Compound  Symmetry  measured  Method  Result
spinel ZnIn2O4  Fd-3m  -  HSE06  calculated direct band gap 2.97 eV; calculated fundamental gap including spin–orbit effects 2.95 eV
orthorhombic Ca5(BO3)3Cl  #20  -  PBE0  calculated direct band gap 6.82 eV; theoretical density 2.98 g/cc; formation energy with respect to competing phases 31 meV/atom
monoclinic LaSnF7  #14  -  HSE06  calculated direct band gap 7.83 eV
barite-type CaSO4  Pnma  -  HSE06  calculated direct band gap 8.16 eV
monoclinic Ag2Ga2Te3Se  #5  -  HSE06+D3  calculated direct band gap 1.38 eV; calculated fundamental gap including spin–orbit effects 1.21 eV; theoretical density 6.09 g/cc; formation energy with respect to competing phases 11 meV/atom
trigonal PbTi2O6  #162  -  HSE06  calculated direct band gap 2.84 eV
1T-SnS2  -  smallest direct gap = 2.88 eV (CdI2 type (C6), direct transition, optical absorption), band gap = 2.29 eV (300 K, piezoreflectance)  HSE06  calculated direct band gap 2.74 eV; calculated fundamental gap including spin–orbit effects 2.32 eV
Sr6P3N  Ia-3  -  HSE06  calculated direct band gap 1.53 eV
rhombohedral SbAsTeSe2  #160  -  HSE06  calculated direct band gap 0.48 eV
SrYSi4N7  P63mc  -  HSE06  calculated direct band gap 4.31 eV
ZnSe2  P-421m  -  HSE06  calculated direct band gap 2.43 eV
LiVN2  Pna21  -  HSE06  calculated direct band gap 2.68 eV
triclinic Ag2F5  #2  -  HSE06  calculated direct band gap 1.95 eV; theoretical density 4.69 g/cc; formation energy with respect to competing phases -1 meV/atom
monoclinic HgZn2Te3  #9  -  HSE06  calculated direct band gap 1.44 eV
rhombohedral ordered GeTe0.5Se0.5  #166  -  HSE06  calculated direct band gap 0.48 eV
CsPOS2  Immm  -  HSE06  calculated direct band gap 4.12 eV
rhombohedral MgCN2  #166  -  HSE06  calculated direct band gap 5.90 eV
monoclinic Zn2Sn2As3P  #5  -  HSE06  calculated direct band gap 0.97 eV
half-Heusler HfNiSn  -  band gap = 0.49 eV (roughly, above 200 K, from the activation of conduction, on a single crystal)  HSE06  calculated direct band gap 1.50 eV; calculated fundamental gap including spin–orbit effects 0.40 eV
rhombohedral CsPt2S3  #166  -  HSE06  calculated direct band gap 2.21 eV; calculated fundamental gap including spin–orbit effects 2.09 eV
monoclinic Al2Si2O7  #15  Al2Si2O7 (metakaolinite): density = 2.6 g/cm³ (298 K)  PBE0  calculated direct band gap 7.92 eV; theoretical density 3.18 g/cc; formation energy with respect to competing phases 19 meV/atom
Li2MnSiO4  Pmn21  -  r2SCAN+U  calculated direct band gap 3.97 eV
rhombohedral La2CuFeO6  #148  -  HSE06  calculated direct band gap 1.62 eV
monoclinic CuV5O12  #5  -  HSE06  calculated direct band gap 1.39 eV; theoretical density 3.49 g/cc; formation energy with respect to competing phases 34 meV/atom